When Ga3PAs2 (P3m1, trigonal) (P3m1 atomic arrangement with 17% mixed pairs) is calculated with HSE06@PBE, the calculated smallest direct gap is 1.351 eV.

When PbRe2O6 (R-3m, rhombohedral) (-2.4% uniaxial strain parallel to [0001]) is calculated with PET-MAD-S 1.6 (machine-learned potential), the average volume per atom is 12.6 Å^3/atom.

We ran DFT (LDA) on TiO2 (Fd-3m) and found that its orientationally averaged electronic relative permittivity εr,∞ is 3.246, its long-wavelength index of refraction (isotropic average) is 1.802, its double refraction (ne − no) is 0.000 and its lowest zone-centre optic mode frequency (negative when imaginary) is 30.38 1/cm. In experiments on TiO2 (anatase, I41/amd), the refractive index is 2.55 (visible). In experiments on TiO2 (rutile, P42/mnm), the electronic permittivity is 7.37 (weighted mean over directions) and the size of the birefringence is 0.287 (at 589 nm).

When RbO (Fm-3m, cubic) is calculated with WC, the density of states within about 0.2 eV of the Fermi energy is 3.394 states/eV per atom, the Fermi velocity averaged over the Fermi surface is 1.438 10⁵ m/s and the energy relative to the P-62m phase is 591.3 meV/atom.

We ran CHGNet 0.3.0 (machine-learned potential) on TaNbS2F4 (P4/mmm) and found that its average volume per atom is 20.5 Å^3/atom.

We ran r²SCAN0 on MgTe (F-43m, cubic) (at a pressure of 3 GPa) and found that its calculated smallest direct gap is 4.515 eV. In experiments on MgTe (F-43m) at ambient pressure, the band gap is 3.6 eV.

We ran DFT-PBEsol on ZrO2 (P42/nmc) (at 6 GPa) (remark: without LO-TO splitting) and found that its highest-frequency Γ mode without LO–TO splitting is 670 1/cm. Experimentally, ZrO2 (tetragonal, P42/nmc) at ambient pressure has a highest zone-centre phonon of 648 cm⁻¹ (powder, Raman spectroscopy).

We ran MACE-MPA-0 (machine-learned potential) on BaSrNbO4 (I4mm, tetragonal) and found that its Hill-averaged shear modulus GH is 30.92 GPa, its Young's modulus E in the Hill approximation is 84.05 GPa, its elastic constant C11 is 195.7 GPa, its elastic constant C12 is 41.47 GPa, its elastic constant C13 is 63.70 GPa and its elastic constant C33 is 164.8 GPa.

When InGaN2 (P-4m2, tetragonal) (+1% biaxial strain parallel to (001)) is calculated with GFN1-xTB (tight binding), the energy difference ΔE with respect to the unstrained lattice is 1.053 meV/atom and the ⟨σ∥⟩ (tension positive) is 1.116 GPa.

We ran Stillinger-Weber (force field) on Cd6S5Te (P3m1, trigonal) (-1.5% biaxial strain parallel to (0001)) and found that its energy difference ΔE with respect to the unstrained lattice is 4.869 meV/atom and its ⟨σ∥⟩ (tension positive) is -2.059 GPa.

We ran rSCAN on Hf3Al3C5 (P63/mmc) (+2% biaxial strain in the (0001) plane) and found that its density of states within about 0.4 eV of the Fermi energy is 0.080 states/eV per atom.

When L12 TiRh3 is calculated with rSCAN, the density of states within about 0.2 eV of the Fermi energy is 0.860 states/eV per atom.

We ran DFT-PBEsol on Ga2NAs (P3m1, trigonal) (ε_biax = +2.4% in the (0001) plane, all other strains zero) and found that its density of states within about 0.2 eV of the Fermi energy is 0.141 states/eV per atom, its energy difference ΔE with respect to the unstrained lattice is 12.35 meV/atom and its ⟨σ∥⟩ (tension positive) is 4.724 GPa.

When RbMg2AsSe (I-4m2, tetragonal) (-1% biaxial strain parallel to (001)) is calculated with PBEsol+D3, the energy difference ΔE with respect to the unstrained lattice is 1.372 meV/atom and the ⟨σ∥⟩ (tension positive) is -0.724 GPa.

We ran AM05 on rock salt ScSb and found that its average volume per atom is 24.7 Å^3/atom. In experiments on it, the volume is 24.87 Å³/atom (diffraction).

When MgZn3O4 (P3m1) is calculated with DFT-PBEsol (remark: doubtful: the differences between the cells may be largely numerical noise or rounding), the hole effective mass (harmonic mean over directions) is 0.719 m₀.

We ran rev-vdW-DF2 on Ga2PBr (R3m, rhombohedral) (in the Ga2PCl lattice) and found that its mean NN distance is 2.495 Å and its Br-site bond length averaged over the 3 nearest neighbours is 2.724 Å.

We ran DFT-PBE on Ba2BiTaO6 (Pmm2, orthorhombic) (+3% biaxial strain parallel to (100)) and found that its average volume per atom is 19.2 Å^3/atom.

When Fe2Ni (P-3m1, trigonal) is calculated with WC, the density of states within about 0.2 eV of the Fermi energy is 1.028 states/eV per atom, the Fermi velocity averaged over the Fermi surface is 2.860 10⁵ m/s, the spin polarisation in the vicinity of the Fermi level is -58.85 % and the maximum spin magnetic moment on a single atom is 2.565 μ_B.

We ran DFT (LDA) on PtCoSi4 (R-3m, rhombohedral) and found that its density of states within about 0.2 eV of the Fermi energy is 0.184 states/eV per atom.

We ran r²SCAN+D3(BJ) on A-type La2O3 (uniaxial ε_[0001] = +2%, ε⊥ = 0) (remark: doubtful) and found that its hole effective mass (harmonic mean over directions) is 2.027 m₀.

When GaAl2PAs2 (P3m1, trigonal) (+1.5% uniaxial strain parallel to [0001]) is calculated with PET-MAD-S 1.6 (machine-learned potential), the average volume per atom is 22.2 Å^3/atom.

When NbTi3C4 (Pmmm, orthorhombic) (-1.2% biaxial strain parallel to (001)) is calculated with r²SCAN+rVV10 (remark: doubtful: the k-mesh, or the interpolation on it, may be too coarse), the density of states within about 0.2 eV of the Fermi energy is 0.217 states/eV per atom.

We ran DFT (LDA) on a nanosheet of TlI (biaxial in-plane strain ε = +1.5%) and found that its lowest zone-centre optic mode frequency (negative when imaginary) is 19.49 1/cm.

We ran SCAN on LaPd5 (P6/mmm, hexagonal) (-3% biaxial strain parallel to (0001)) and found that its density of states within about 0.2 eV of the Fermi energy is 0.654 states/eV per atom, its energy difference ΔE with respect to the unstrained lattice is 27.42 meV/atom and its ⟨σ∥⟩ (tension positive) is -9.014 GPa.

We ran DFT-PBEsol on ZrTe2 (P-3m1, trigonal) (remark: doubtful) and found that its Fermi velocity averaged over the Fermi surface is 5.397 10⁵ m/s.

When Mn3Ge (P6_3/mmc, hexagonal) (+2.4% biaxial strain parallel to (10-10)) is calculated with DFT-PBE, the average volume per atom is 12.4 Å^3/atom.

When a nanosheet of SnGeSe2 (biaxial in-plane strain ε = +3.6%) is calculated with HSEsol, the electron affinity χ is 3.84 eV.

When MnS (P6_3/mmc, hexagonal) is calculated with DFT (LDA) (remark: not the ground state), the crystallographic density Dx is 6.034 g/cc, the mean NN distance is 2.292 Å, the lattice parameter a is 3.143 Å, the cell parameter along the c axis is 5.597 Å and the S-site bond length averaged over the 6 nearest neighbours is 2.292 Å. As measured, MnS (α, Fm-3m) has a density of 3.99 g/cm³ (pycnometry).

When ZnIn2Te4 (I-4) (-1% biaxial strain in the (001) plane) is calculated with DFT (LDA), the lattice parameter a is 5.979 Å, the cell parameter along the c axis is 12.30 Å, the crystallographic density Dx is 6.083 g/cc, the mean NN distance is 2.665 Å, the shortest bond length from Zn to its first coordination sphere is 2.617 Å and the longest center-to-vertex distance in the Zn coordination polyhedron is 2.617 Å. In experiments on unstrained ZnIn2Te4 (I-4), a = 6.12 Å (x-ray diffraction). In experiments on unstrained ZnIn2Te4 (defect chalcopyrite, I-4), the density is 5.83 g/cm³.

When MnZn2S3 (I-4m2, tetragonal) is calculated with DFT-PBE (remark: doubtful), the hole effective mass (harmonic mean over directions) is 2.653 m₀.

When ScGa2AlO6 (R3, rhombohedral) (uniaxial ε_[11-20] = +1%, ε⊥ = 0) is calculated with DFT-PBE, the calculated smallest direct gap is 3.792 eV.